[GGA-PBEsol] cubic barium metatitanate in Pm-3m: lattice parameter a = 3.970 Å; vs experiment: a = 4 Å (cubic perovskite, approximate)
[HSE] Cs3Bi2I6Cl3 in P-3m1: lattice parameter a = 8.381 Å, cell length c = 10.217 Å; vs experiment: a = 8.244, c = 10.034 Å (trigonal layered <111> halide perovskite, 300 K, synchrotron powder XRD refinement)
[r2SCAN+rVV10] B20 PtAl in P213: lattice parameter a = 4.866 Å; vs experiment: a = 4.855 Å (B20)
[optB86b-vdW] cubic titanium(II) hydride: lattice parameter a = 4.402 Å; vs experiment: a = 4.44 Å (fcc, made by self-propagating combustion synthesis, X-ray diffraction)
[r2SCAN+rVV10] cubanite (CuFe2S3): lattice parameter a = 6.191 Å, b = 10.968 Å, cell length c = 6.396 Å; vs experiment: a = 6.234, b = 11.12, c = 6.468 Å (X-ray focusing powder camera, on the paper's own axes)
[LDA] CsCl-type YCu: lattice parameter a = 3.382 Å; vs experiment: a = 3.477 Å (300 K)
[RPBE] zinc-blende gallium mononitride in F-43m: lattice parameter a = 4.584 Å; vs experiment: a = 4.5 Å (zincblende, 298 K)
[AM05] PrScO3 in Pnma: lattice parameter a = 5.783 Å, b = 8.016 Å, cell length c = 5.583 Å; vs experiment: a = 5.78, b = 8.025, c = 5.608 Å (diffraction, on the paper's own axes)
[PBE+D3] Na (elemental sodium) in Im-3m: lattice parameter a = 4.081 Å; vs experiment: a = 4.289 Å (bcc)
[HSEsol] marcasite-type osmium diantimonide: lattice parameter a = 5.907 Å, b = 6.648 Å, cell length c = 3.182 Å; vs experiment: a = 5.941, b = 6.687, c = 3.211 Å (diffraction, on the paper's own axes)
[r2SCANh] andradite garnet Ca3Fe2Si3O12: lattice parameter a = 12.037 Å; vs experiment: a = 12.048 Å (andradite, synthetic end member)
[r2SCAN0] monazite-type strontium selenate: lattice parameter a = 6.846 Å, b = 7.312 Å, cell length c = 8.616 Å, lattice parameter β = 127.01 deg; vs experiment: b = 7.34 Å (single crystal, single-crystal X-ray diffraction, on the paper's own axes)
[vdW-DF-cx] ScF3 (scandium(III) fluoride) in Pm-3m: lattice parameter a = 4.036 Å; vs experiment: a = 4.013 Å (300 K, diffraction)
[RPBE] spodumene (LiAlSi2O6): lattice parameter a = 9.741 Å, b = 8.562 Å, cell length c = 5.316 Å, lattice parameter β = 110.89 deg; vs experiment: a = 9.466, b = 8.394, c = 5.22 Å (295 K, synchrotron powder XRD, on the paper's own axes)
[rev-vdW-DF2] BeSO4 (anhydrous beryllium sulfate) in I-4: lattice parameter a = 4.473 Å, cell length c = 6.951 Å; vs experiment: a = 4.493, c = 6.894 Å (tetragonal)
[BEEF-vdW] Ca3Cr2Si3O12 in Ia-3d: lattice parameter a = 12.145 Å; vs experiment: a = 11.999 Å (garnet, 299 K, X-ray diffraction)
[AM05] Hf5Sn3 in P63/mcm: lattice parameter a = 8.338 Å, cell length c = 5.648 Å; vs experiment: a = 8.333, c = 5.694 Å (X-ray powder diffraction)
[r2SCAN+D4] hcp cobalt metal: lattice parameter a = 2.465 Å, cell length c = 4.005 Å; vs experiment: a = 2.502, c = 4.059 Å (α, hcp)
[SCAN] beta-K2SO4-type thallous selenate: lattice parameter a = 7.951 Å, b = 5.969 Å, cell length c = 10.968 Å; vs experiment: a = 7.927, b = 6.086, c = 10.934 Å (291 K, diffraction, on the paper's own axes)
[r2SCAN+D4] diopside (calcium magnesium disilicate): lattice parameter a = 9.729 Å, b = 8.872 Å, cell length c = 5.245 Å, lattice parameter β = 105.89 deg; vs experiment: a = 9.747, b = 8.932, c = 5.249 Å (powder XRD, on the paper's own axes)
[PBE+D3] orthorhombic bismuth tungsten oxide in Pca21: lattice parameter a = 5.493 Å, b = 16.566 Å, cell length c = 5.493 Å; vs experiment: a = 5.434, b = 16.426, c = 5.456 Å (powder XRD, on the paper's own axes)
[MS2] monoclinic diarsenic tritelluride: lattice parameter a = 14.425 Å, b = 4.005 Å, cell length c = 9.765 Å, lattice parameter β = 95.36 deg; vs experiment: a = 14.4 Å (300 K, on the paper's own axes)
[rVV10] Cd4As2I3 in Pa-3: lattice parameter a = 13.260 Å; vs experiment: a = 12.993 Å (diffraction)
[LDA] B4C (tetraboron carbide) in Cm: lattice parameter a = 8.674 Å, b = 5.539 Å, cell length c = 4.989 Å, lattice parameter β = 118.70 deg